Computed values

tetragonal barium strontium titanium oxide BaSrTi2O6 (#123) (pressure: 3 GPa) was studied in DFT (PBE), where its CBM effective mass equals 0.58 m_0. cubic Sc2PtPd intermetallic (#225) was studied in DFT (PBE), where its lowest zone-centre optic mode frequency (negative when imaginary) equals 65.83 cm-1. Within DFT (PBEsol), monoclinic tantalum niobium oxide TaNbO5 (#6) ((001) plane strained biaxially by -1%) (remark: doubtful) is found to have a direction-averaged hole mass mh (harmonic mean) of 2.109 m_0. CaZrCd4Sb4 (P2/m) was studied in RPBE, where its volume equals 29 Å3/atom. trigonal hafnium titanium tantalum nitride HfTiTaN3 (#156) was studied in DFT (PBE), where its calculated density equals 11.61 g/cc, its mean NN distance equals 2.190 Å, its unit cell dimension a equals 3.123 Å, its lattice parameter c equals 7.608 Å and its mean distance d_avg of the 6 nearest atoms from the Ta site equals 2.211 Å. Within MACE-MPA-0 (machine-learned potential), orthorhombic Ta2Cu2P3Cl3 (#38) is found to have an enthalpy of formation of -0.5 eV/atom. Within PET-OMat-S (machine-learned potential), rhombohedral beryllium zinc mercury sulfide BeZn3Hg3S7 (#160) is found to have an enthalpy of formation of -0.5 eV/atom. Experiment gives Zr2Cu (I4/mmm) a volume of 19.33 Å³/atom (diffraction). Within MACE-MPA-0 (machine-learned potential), MoSi2-type Zr2Cu is found to have a volume of 20 Å3/atom. orthorhombic Sn2CSi5 (#35) (uniaxial strain ε = -1% along [100]) was studied in DFT (PBEsol), where its applied uniaxial stress (σ > 0 for tension) equals -0.982 GPa. CdZnF4 (Cmmm) (at 12 GPa) was studied in DFT (PBE), where its lowest zone-centre optic mode frequency (negative when imaginary) equals -96.12 cm-1. Ga2O3 (R-3) (-1.2% uniaxial strain along [0001]) was studied in SevenNet-0 (machine-learned potential), where its E_strain equals 0.964 meV atom⁻¹ and its applied uniaxial stress (σ > 0 for tension) equals -2.448 GPa. Within PBEsol+D3, monoclinic magnesium zinc bromide MgZnBr4 (#10) is found to have a calculated band gap of 3.6 eV. CoNi2Cu2 (R-3m) (-0.5% biaxial strain in the (0001) plane) was studied in DFT (PBEsol), where its lattice strain Δd/d0 of the (0001) planes equals 0.328 %. trigonal TaSi2C3 (#156) (+3% axial strain along [0001] at fixed cross-section) was studied in DFT (PBEsol), where its DOS within ~0.2 eV of EF equals 0.425 states/eV per atom, its E_strain equals 13.57 meV atom⁻¹ and its applied uniaxial stress (σ > 0 for tension) equals 12.18 GPa. Within DFT (PBE), TiMo (P4/mmm) is found to have a volume of 16 Å3/atom. Within DFT (PBE), RbCd2BO3F2 (R32) is found to have a CBM effective mass of 0.56 m_0.